Calculated properties

Q: What does PBE give for MgZnO2 [Pmn21]?
A: The lattice parameter a is 3.299 Å, the unit-cell edge length b is 5.669 Å, the c is 5.238 Å, the crystal density is 4.124 g cm⁻³, the mean NN distance is 1.989 Å and the smallest interatomic separation is 1.985 Å.

Task: estimate the PBEsol result for zinc-blende cadmium telluride [F-43m, #216].
Answer: average volume per atom 34.2 Å^3/atom
Measurements on CdTe (F-43m) find a volume of 34.01 Å³/atom (diffraction).